Calculations on C4H8CuN2O4 in P2_1/c with HSE06+D3 yield a net magnetization of 0.1 μB/atom.
With r2SCAN, we obtain for Fe3CoPt2Ni2 in Pmmm a net magnetization of 1.6 μB/atom.
With rMS-RPBEl, we obtain for infinite-layer CaFeO2 in P4/mmm a net magnetization of 0.9 μB/atom.
With LDA (VWN), we obtain for Mo2Mn in I4/mmm (remark: not the ground state) a net magnetization of 0.4 μB/atom.
Calculations on Ti2Pt6B in Fm-3m with WC yield a net magnetization of 0.3 μB/atom.
With r2SCAN, we obtain for Ni2Ti3O8 in C2/m a net magnetization of 0.3 μB/atom.
With r2SCAN, we obtain for Ti2MnRu3 in P4/mmm (on the lattice of V2MnRu3) a net magnetization of 0.6 μB/atom.
With LAK, we obtain for VFeRhPt in Pmmm (at 3 GPa) (remark: doubtful) a net magnetization of 0.4 μB/atom.
Calculations on Co5Au in Cmmm (on the lattice of Pd5Au) with r2SCAN yield a net magnetization of 1.7 μB/atom.
With PBEsol, we obtain for Mn5B2 in C2/c (+3% uniaxial strain along [010]) a net magnetization of 0.2 μB/atom.
Calculations on Fe2Co5Ni5 in C2/m (+0.5% biaxial strain in the (010) plane) with HSE06 yield a net magnetization of 1.7 μB/atom.
With mTASK, we obtain for γ-manganese(II) selenide (remark: not the ground state) a net magnetization of 2.5 μB/atom.
Calculations on Fe5PdNi6 in Immm with TM yield a net magnetization of 1.5 μB/atom.
With optB88-vdW, we obtain for MnPt9Au2 in P4/mmm (+1.5% biaxial strain in the (100) plane) a net magnetization of 0.4 μB/atom.
With HSE06, we obtain for FeCo2Rh in I-4m2 (on the lattice of FeIr2Rh) a net magnetization of 2.1 μB/atom.
Measurements on Ni0.5Mn0.5Al (alloy, Pm-3m) find a saturation moment per atom of 0.385 μB (4 K, vibrating sample magnetometry). Calculations on MnNiAl2 in P4/mmm with PBEsol yield a net magnetization of 0.5 μB/atom.
Calculations on V3MnSe8 in R-3m with rev-vdW-DF2 (remark: not the ground state) yield a net magnetization of 0.4 μB/atom.
Calculations on CoNi2 in P-3m1 with LDA (VWN) yield a net magnetization of 1.0 μB/atom.
As measured, Co2B (I4/mcm) has a saturation moment per atom of 0.507 μB (printed per 3d atom). Calculations on dicobalt boride in Pnma with OFR2 yield a net magnetization of 0.5 μB/atom.
With vdW-DF-cx, we obtain for TaCo6Cu in P4/mmm a net magnetization of 0.9 μB/atom.
Calculations on K2MnCl4Br2 in I4/mmm with DD-r²SCANH yield a net magnetization of 0.3 μB/atom.
Calculations on PtMn in P4/mmm with OFR2 yield a net magnetization of 0.0 μB/atom.
Calculations on manganese disulfide in R-3m (on the lattice of TiS2) with r²SCAN+rVV10 yield a net magnetization of 1.0 μB/atom.